formula & space group & case & theory & remark & result & measured \\
\hline
tetragonal NaZn$_{4}$As$_{3}$ & P4/mmm & - & r2SCAN & - & average volume per atom 20.7 Å³ per atom & NaZn4As3 (R-3m): volume 20.61 Å³/atom (200 K, diffraction) \\
Ag3AsO4 & C2/c & - & r2SCAN & - & m$_{e}$* 0.51 m_0 & - \\
BaAg2ZnSn & Imm2 & - & r2SCAN & - & unit-cell parameter a 4.670 angstrom; b-axis lattice constant 4.743 angstrom; unit-cell parameter c 11.24 angstrom; mass density 7.165 g/cm^3; average nearest-neighbor distance 2.860 angstrom & - \\
tetragonal CoCuAl$_{2}$ & I4/mmm & [110] axis strained uniaxially by +1% & TM & - & average volume per atom 12.0 Å³ per atom & - \\
orthorhombic Zr$_{2}$TaNbGe$_{2}$ & Immm & -1.2% equibiaxial strain in (001) & PET-OMAD-S (machine-learned potential) & - & energy difference ΔE with respect to the unstrained lattice 4.719 meV atom⁻¹; average in-plane stress (tensile positive) -3.519 GPa & - \\
tetragonal Sc$_{4}$ZrN$_{5}$ & I4/m & -1% equibiaxial strain in (100) & PBEsol & - & average volume per atom 11.1 Å³ per atom & - \\
cubic RhCu$_{7}$ & Fm$\bar{3}$m & - & HSE06 & without LO-TO splitting & maximum zone-center phonon frequency (no LO-TO splitting) 256 1/cm & - \\
tetragonal KMnOSe & P4/nmm & - & PET-OMat-S (machine-learned potential) & not the ground state & softest optical mode frequency at q = 0 (negative if unstable) 28.99 1/cm & - \\
cubic V$_{7}$Ru & Im$\bar{3}$m & - & rMS-RPBEl & - & ΔH$_{f}$ -0.19 eV/atom & - \\
orthorhombic ZrSc$_{2}$Pt$_{3}$Hg$_{3}$ & Amm2 & - & r2SCAN & - & electronic density of states near the Fermi level (within about 0.2 eV) 0.718 states/eV per atom & - \\
monoclinic Si$_{3}$Ge$_{4}$ & C2/m & 1 GPa & SCAN & doubtful & m$_{e}$* 0.26 m_0 & - \\
CTe2 & Cmce & at 2 GPa & LDA & doubtful: it includes the strain energy of another functional's geometry & enthalpy difference with respect to the P42/mnm structure -71.86 meV atom⁻¹ & - \\
cubic FeTi$_{2}$S$_{4}$ & Fd$\bar{3}$m & - & SevenNet-l3i5 (machine-learned potential) & not the ground state; without LO-TO splitting & maximum zone-center phonon frequency (no LO-TO splitting) 411 1/cm & - \\
orthorhombic CsGaTe$_{2}$ & Ama2 & - & r2SCAN & doubtful: two programs disagree under PBEsol & average volume per atom 46.4 Å³ per atom & CsGaTe2 (C2/c): volume 38.40 Å³/atom (diffraction) \\
rhombohedral Au$_{2}$Cu$_{3}$ & R$\bar{3}$m & - & SOGGA & - & average volume per atom 13.8 Å³ per atom & - \\
orthorhombic Ti$_{4}$CdAg & Pmmn & - & HSE06 & - & electronic density of states near the Fermi level (within about 0.4 eV) 0.486 states/eV per atom; VRH shear modulus G 48.37 GPa; Young's modulus (Voigt–Reuss–Hill average) 125.1 GPa; Poisson's ratio (Hill) 0.293; longitudinal sound speed in the polycrystalline material 5.076 km s⁻¹; speed of sound (shear waves, polycrystal) 2.745 km s⁻¹ & - \\
monoclinic C$_{13}$H$_{11}$Br$_{2}$N$_{2}$Sb & Cm & 4 GPa & HSE06 & - & theoretical E$_{gap}$ 2.76 eV & - \\
tetragonal Pb$_{3}$Be$_{2}$S$_{5}$ & I4/mmm & - & PBEsol+SOC & doubtful: it includes the strain energy of another functional's geometry & ΔH$_{f}$ -0.33 eV/atom & - \\
ZnRh7 & Fm-3m & - & GFN1-xTB (tight binding) & - & compression modulus 170 GPa & - \\
tetragonal K$_{5}$PdAgO$_{2}$ & P4/mmm & [001] axis strained uniaxially by -1% & PBEsol & - & energy difference ΔE with respect to the unstrained lattice 0.696 meV atom⁻¹; uniaxial stress (tension positive) -0.704 GPa & - \\
rhombohedral Pt$_{5}$Pd$_{3}$ & R$\bar{3}$m & - & PBEsol & - & average volume per atom 14.8 Å³ per atom & - \\
orthorhombic GeCl$_{2}$F$_{3}$I & Cmce & - & r2SCAN+rVV10 & - & average volume per atom 22.3 Å³ per atom & - \\
Cr3Si-type Nb$_{3}$Pt & - & - & TPSS & - & electronic density of states near the Fermi level (within about 0.2 eV) 1.316 states/eV per atom & - \\
orthorhombic Mn$_{3}$PtNi$_{2}$ & Pmma & - & HSEsol & - & net magnetization 2.33 Bohr magnetons per atom & - \\